Computed values

crystal; space group; method; remark; atomic volume [Å³/atom]; experiment
cubic Cd3ZnSe4; P-43m; Stillinger-Weber (force field); -; 26.4; -
hexagonal ScAgSn; P-62m; PBEsol; -; 20.7; volume 20.94 Å³/atom (293 K, diffraction)
hexagonal Mo3CrN4; P-6m2; PBE; doubtful; 9.6; -
YAlO3; P3m1; r²SCAN; -; 12.2; YAlO3 (P63/mmc): volume 12.34 Å³/atom (diffraction)
Bi4Sb4Se5STe6; Pm; PBE+D3(BJ); -; 29.5; -
zinc-blende AlP; F-43m; r²SCAN; -; 20.6; -
monoclinic CsRb3Ba4I12; Pm; PET-MAD-S 1.6 (machine-learned potential); -; 48.0; -
FeNi2; I4/mmm; PBE; -; 11.2; -